tetragonal Ba4As2O [I4mm, tetragonal] was studied in HSE, where its calculated band gap equals 1.23 eV.

NaLi(NO3)2 [Pc] was studied in r²SCAN, where its density equals 2.34 g/cm³ and its energy above competing phases equals 12 meV/atom.

Within r²SCAN, tetragonal Tl2BaSnTe4 [I-42m, tetragonal] is found to have an electronic permittivity of 10.89.

Within HSE, tetragonal CaCdO2 [I41/amd, tetragonal] is found to have a calculated band gap of 2.53 eV. In the lab, Cd0.5Ca0.5O (alloy, Fm-3m) shows an optical gap of 2.83 eV.

monoclinic Ge2Br3Cl [P21, monoclinic] was studied in optB86b-vdW, where its net moment equals 0.00 μB per atom.

Ta2GaC MAX phase was studied in GGA-PBEsol, where its resistivity at 300 K equals 17.8 μΩ cm.

Within r2SCAN, averaged at 300 K, trigonal K2SnAs2S6 [P-3, trigonal] is found to have a mean hole mass of 1.93 mₑ.

orthorhombic TlCuThSe3 [Cmcm, orthorhombic] was studied in HSE, where its calculated band gap equals 2.26 eV.

tetragonal Na2CuBN2 [I4/mmm, tetragonal] was studied in HSE, where its volume equals 13.7 Å³ per atom.

Within r²SCAN, rhombohedral PbV2O6 [R3m, rhombohedral] is found to have an energy of formation of -2.19 eV per atom. In the lab, PbV2O6 (Pnma) shows a formation enthalpy of -2.121 eV/atom (room-temperature solution calorimetry).

Within r²SCAN, orthorhombic Cr2Ti2CN3 [Imm2, orthorhombic] is found to have a net moment of 0.63 μB per atom.

rhombohedral Li2TiWO6 [R3, rhombohedral] was studied in HSE06, of the electrons alone, at long wavelengths, where its birefringence equals 0.368 and its refractive index equals 2.000.